DFT results

Crystal & Symmetry & System & Theory & Remark & Volume [Å³ per atom] & measured \\
\hline
Ti$_{2}$PdAl$_{8}$ & P4/mmm, No. 123 & - & EAM (force field) & doubtful: it relaxed to a cell whose proportions differ from the given one's by over 8% & 17.6 & - \\
NaAgCdSiO$_{4}$ & I$\bar{4}$, No. 82 & - & SevenNet-l3i5 (machine-learned potential) & - & 14.4 & - \\
ZrSnSSe$_{3}$ & P3m1, No. 156 & - & LDA & - & 23.7 & - \\
Ag3As11 & Cm & +2% biaxial strain in the (001) plane & HSE06 & - & 25.9 & - \\
Ta4W & R-3m & -3% uniaxial strain along [11-20] & PBEsol & - & 17.1 & - \\
RbSr$_{2}$TlI$_{6}$ & R3, No. 146 & - & PET-OMAD-S+D3(BJ) (machine-learned potential) & - & 44.0 & - \\
LaIrSb & P6$_{3}$/mmc, No. 194 & - & PBEsol & - & 24.0 & - \\
InGa$_{3}$AsBi$_{3}$ & Amm2, No. 38 & - & HISS & - & 30.3 & - \\
TiMoGe$_{2}$Si$_{2}$ & F222, No. 22 & - & PET-MAD-S 1.6 (machine-learned potential) & - & 14.3 & - \\
ordered Hf$_{0.5}$Zr$_{1.5}$Sb & P1, No. 1 & - & MACE-MPA-0 (machine-learned potential) & - & 22.4 & - \\
In$_{3}$Al$_{3}$P$_{2}$Sb$_{4}$ & P3m1, No. 156 & at 1.5 GPa & LDA & - & 27.6 & - \\
NbMn$_{4}$Al & F$\bar{4}$3m, No. 216 & - & MS-B86bl & doubtful & 12.5 & - \\
ordered La$_{3}$As$_{1.5}$P$_{0.5}$ & Cm, No. 8 & +1% uniaxial strain along [100] & BEEF-vdW & - & 33.6 & - \\
orthorhombic copper germanium selenide & - & +1% biaxial strain in the (010) plane & PET-OMat-S (machine-learned potential) & - & 22.6 & unstrained Cu2GeSe3 (Cc): volume = 21.48 Å³/atom (293 K, diffraction) \\
Ta$_{2}$W$_{2}$Cu & I4/mmm, No. 139 & - & vdW-DF2 & - & 17.2 & - \\
TeS & P63mc & - & SCAN+rVV10 & - & 37.8 & - \\
Ti$_{2}$CSi & Pmc2$_{1}$, No. 26 & - & r²SCAN+D3(BJ) & - & 11.6 & - \\
RbC & Immm, No. 71 & - & r2SCAN & - & 30.4 & - \\
ZrNiAl-type ScRuSi & - & - & PBEsol & - & 15.0 & - \\
Ca$_{3}$SSe$_{2}$ & P$\bar{3}$m1, No. 164 & at 1 GPa & PET-OMat-S+D3(BJ) (machine-learned potential) & - & 23.9 & - \\
Zr$_{3}$Te$_{2}$Se & R32, No. 155 & - & vdW-DF3-opt2 & - & 22.6 & - \\
SrCa3Sn2O8 & Pm & - & PBEsol & - & 13.3 & - \\
KPt$_{2}$P$_{2}$ & I4/mmm, No. 139 & - & HSE06 & - & 22.3 & - \\
Pt$_{5}$Pd & Cmmm, No. 65 & - & MS0 & - & 14.7 & - \\
CuPt-ordered Ga$_{0.5}$Al$_{0.5}$As & - & at 1.5 GPa & MS2 & - & 22.5 & - \\
TiNbGe2As2 & P4mm & - & PET-MAD-S 1.6 (machine-learned potential) & - & 16.9 & - \\
MnCo$_{2}$S$_{4}$ & P$\bar{1}$, No. 2 & - & PBEsol & not the ground state & 13.3 & - \\
AuAlS$_{2}$ & I$\bar{4}$2d, No. 122 & - & r²SCAN+D3(BJ) & - & 20.5 & - \\
Ga$_{4}$Al$_{3}$PAs$_{6}$ & R3m, No. 160 & -3% uniaxial strain along [0001] & SevenNet-0 (machine-learned potential) & - & 22.9 & - \\
Sn$_{2}$TaNbO$_{7}$ & Cm, No. 8 & - & PET-MAD-S 1.6 (machine-learned potential) & - & 14.1 & - \\
Nb$_{2}$S & P4/nmm, No. 129 & +2% uniaxial strain along [110] & HSE06+D3(BJ) & - & 16.0 & - \\
silver tetrathiophosphate & P$\bar{4}$3m, No. 215 & +1.5% biaxial strain in the (111) plane & LDA & - & 20.5 & unstrained Ag3PS4 (Pmn21): volume = 21.32 Å³/atom (diffraction) \\